Computed values

| Formula | Space group | Case | Functional | Remark | Result | experiment |
|---|---|---|---|---|---|---|
| ordered CdS0.5Se0.5(100) surface | Pmn2_1 | 8.4 Å thick film | MACE-MPA-0 (machine-learned potential) | - | specific surface energy 0.27 J m-2 | - |
| ordered W0.5Mo1.5N(100) surface | Imm2 | 8.4 Å thick film | DFT-PBEsol | doubtful | N(E) within ~0.2 eV of EF 0.571 states/eV per atom | - |
| ordered Hf0.8Zr0.2N | I4/mmm | - | DFT-PBEsol | - | formation energy from the elements -1.98 eV per atom | - |
| cubic BaCl2(111) surface | Fm-3m | 4.2 Å thick film | DFT (LDA) | - | conduction band minimum below the vacuum level 2.16 eV | - |
| Hg3SnS4 | Cmmm | - | AM05 | - | N(E) within ~0.4 eV of EF 0.231 states/eV per atom | - |
| YSc3In2P5N | C2/m | - | DFT (LDA) | doubtful: it includes the strain energy of another functional's geometry | formation energy from the elements -0.93 eV per atom | - |
| B2 RhAl | - | - | r²SCAN+SOC | - | N(E) within ~0.4 eV of EF 0.278 states/eV per atom | - |
| PbZr3O4F6 | Fm-3m | neutral F vacancy, 28-atom cell, from the pure elements | DFT-PBE | doubtful: it includes the strain energy of another functional's geometry | defect formation enthalpy ΔHf 5.94 eV | - |
| MgZnO2 | R-3m | under +1% of biaxial strain in the (0001) plane ({111} on the underlying cubic axes) | DFT-PBE | - | length of lattice vector a 3.072 angstrom; c-axis length 14.73 angstrom | - |
| Si | - | - | SCAN | - | GH 71.35 GPa; polycrystalline Young's modulus (Hill) 172.9 GPa; C11 174.0 GPa; C12 63.04 GPa; C44 84.45 GPa; Poisson's ratio from the Hill-averaged bulk and shear moduli 0.212 | shear modulus = 63.7 GPa (300 K, sqrt(C44(C11-C12)/2) from single-crystal constants), Young's modulus = 161 GPa (polycrystal), C11 = 165.7 GPa (cubic, single crystal), C12 = 65.23 GPa (single crystal, 298 K), C44 = 79.5 GPa (single crystal), Poisson's ratio = 0.28 (cubic) |
| NiAl2(001) surface | Immm | 4.0 Å thick film | DFT-r2SCAN | - | WF 4.18 eV | - |
| TaW2C3(11-20) surface | P-6m2 | 7.3 Å thick film | DFT-PBEsol | - | computed band gap 0.00 eV | - |
| HfNb2VC4(11-20) surface | R3m | 4.7 Å thick film | DFT-r2SCAN | - | N(E) within ~0.2 eV of EF 0.482 states/eV per atom | - |
| CuAl6 | C2/m | neutral O interstitial, 28-atom cell, Cu-rich | SevenNet-l3i5 (machine-learned potential) | - | defect formation enthalpy ΔHf -3.36 eV | - |
| Co2PBr | P-6m2 | iron dopant on a cobalt site (Fe_Co), 25% Fe doping | DFT-PBE | - | length of lattice vector a 3.282 angstrom; c-axis length 6.351 angstrom | - |
| SnGeS2Se2 | Pm | - | PBE+D3(BJ) | - | lowest zone-centre optic mode frequency (negative when imaginary) 73.82 cm-1 | - |
| AgInSn(010) surface | Amm2 | 3.5 Å thick film | DFT-PBE | doubtful: it includes the strain energy of another functional's geometry | specific surface energy 0.44 J m-2 | - |
| zinc-blende Si0.5Ge0.5(110) surface | - | H-passivated thin film, t = 9.9 Å | HSE06@PBE | - | conduction band minimum below the vacuum level 3.15 eV | - |
| CuPt-ordered Ga2AsSb | R3m | (11-20) surface, 8.3 Å film | DFT-PBEsol | - | IP 4.76 eV | - |
| LaTa3O9 | C2/m | nitrogen dopant on an oxygen site (N_O) (site 2 of 7), 1 out of 18 | vdW-DF2 | doubtful: it includes the strain energy of another functional's geometry | energy of substitution 4.89 eV | - |
| ordered Ta0.5Nb0.5C | P-6 | nitrogen dopant on a carbon site (N_C) (next to 3 Nb and 2 Ta), 5.56% N doping | DFT-PBEsol | doubtful: the cells may differ in a second way, such as a distortion that only some of them made, so their differences needn't come from the stated change | N(E) within ~0.4 eV of EF 0.477 states/eV per atom | - |
| Al3P2As | Imm2 | - | DFT-PBE | doubtful | CBM effective mass 0.33 mₑ | - |
| LiAuSn2 | P-3m1 | (10-10) surface, 11.3 Å film | DFT-r2SCAN | - | N(E) within ~0.2 eV of EF 0.379 states/eV per atom | - |
| alpha-SnSe | - | isolated sheet, thickness of 2 layers | rVV10 | doubtful | computed band gap 0.83 eV | SnSe (alpha phase, Pnma): band gap = 1.4 eV (few layers, film, 6 layers, 4.2 K, scanning tunneling spectroscopy) |